{"formula": "EuAg3Au2", "sg": "Cmmm", "xc": "GGA-PBEsol", "cell volume per atom [Å3/atom]": 20.2}
{"formula": "WO₂", "sg": "P6₃/mmc, #194", "expt.": "WO2 (P21/c): volume = 11.09 Å³/atom (diffraction)", "xc": "rev-vdW-DF2", "cell volume per atom [Å3/atom]": 11.6}
{"formula": "NdRh₂Si₂", "sg": "I4/mmm, #139", "expt.": "volume = 16.48 Å³/atom (diffraction)", "xc": "CHGNet 0.3.0 (machine-learned potential)", "cell volume per atom [Å3/atom]": 17.2}
{"formula": "ScNbSi₂", "sg": "Pmn2₁, #31", "xc": "PET-OMat-S+D3(BJ) (machine-learned potential)", "cell volume per atom [Å3/atom]": 16.0}
{"formula": "ScHfSi", "sg": "P63/mmc", "xc": "GGA-PBEsol", "cell volume per atom [Å3/atom]": 18.0}
{"formula": "Hf₂ZrW₃N₆", "sg": "P3, #143", "xc": "MACE-MPA-0 (machine-learned potential)", "cell volume per atom [Å3/atom]": 11.6}
{"formula": "Hf2TiCN2", "sg": "P3m1", "xc": "r²SCAN", "cell volume per atom [Å3/atom]": 11.2}
{"formula": "zinc-blende AlP", "xc": "GFN1-xTB (tight binding)", "cell volume per atom [Å3/atom]": 21.5}
{"formula": "CuO", "sg": "P42/mmc", "expt.": "CuO (C2/c): volume = 10.13 Å³/atom (diffraction)", "xc": "GGA-PBE", "cell volume per atom [Å3/atom]": 11.2}
{"formula": "TaVNb₄N₆", "sg": "P-62m, #189", "xc": "GGA-PBEsol", "cell volume per atom [Å3/atom]": 10.3}
{"formula": "ordered Li₂S₀.₅Se₀.₅", "sg": "R-3m, #166", "xc": "PET-OMat-S (machine-learned potential)", "cell volume per atom [Å3/atom]": 16.7}
{"formula": "Hf₃AlC", "sg": "Cmcm, #63", "xc": "GGA-PBE", "cell volume per atom [Å3/atom]": 17.4}
{"formula": "ordered PtGe₀.₅Si₀.₅", "sg": "P2₁/m, #11", "xc": "PET-OMat-S (machine-learned potential)", "cell volume per atom [Å3/atom]": 16.1}
{"formula": "Zn2SO", "sg": "P4/mmm", "xc": "MACE-MPA-0 (machine-learned potential)", "cell volume per atom [Å3/atom]": 13.2}
{"formula": "ordered Al₀.₇₅Ga₀.₂₅P", "sg": "P-43m, #215", "xc": "PBE+D4", "cell volume per atom [Å3/atom]": 20.3}
{"formula": "AlB3N4", "sg": "P3m1", "xc": "GGA-PBE", "cell volume per atom [Å3/atom]": 7.1}